{"formula": "NbSi4C3Ge2", "sg": "P3m1", "xc": "rVV10", "electronic density of states near the Fermi level (within about 0.2 eV) [states/eV per atom]": 0.312}
{"formula": "Ba2SbNbO6", "sg": "No. 123", "xc": "DFT-PBE", "remark": "doubtful: it includes the strain energy of another functional's geometry", "ΔE_f [eV per atom]": -2.38}
{"formula": "NiRhAl2", "sg": "P4/mmm", "xc": "DFT-r2SCAN", "electronic density of states near the Fermi level (within about 0.2 eV) [states/eV per atom]": 0.404, "mean Fermi velocity ⟨v_F⟩ [10⁵ m/s]": 4.926}
{"formula": "MnVSb2", "sg": "No. 164", "xc": "PET-OMat-S (machine-learned potential)", "ΔE_f [eV per atom]": -0.01}
{"formula": "GaAl2PAs2", "sg": "No. 8", "case": "under biaxial strain of -2.25% in the (001) plane, other dimensions fixed", "xc": "GFN1-xTB (tight binding)", "strain energy per atom [meV atom⁻¹]": 11.36, "half-trace of the in-plane stress tensor (compression negative) [GPa]": -3.876}
{"formula": "ordered Sn0.125Ge0.625Si0.25", "sg": "No. 156", "case": "P3m1 chemical order, 40% hetero-pairs", "xc": "DFT-r2SCAN", "volume per atom [A^3/atom]": 23.4}
{"formula": "Zr2InB", "sg": "No. 194", "case": "+3% [11-20]/[1-100] shear strain", "xc": "DFT (LDA)", "electronic density of states near the Fermi level (within about 0.2 eV) [states/eV per atom]": 0.738, "strain energy per atom [meV atom⁻¹]": 3.261, "τ [GPa]": 1.776}
{"formula": "BST50", "sg": "No. 123", "observed": "BaSrTi2O6 (alloy, Pm-3m): smallest direct gap = 3.96 eV (film, optical transmittance)", "xc": "rSCAN", "calculated E_g^dir [eV]": 2.529}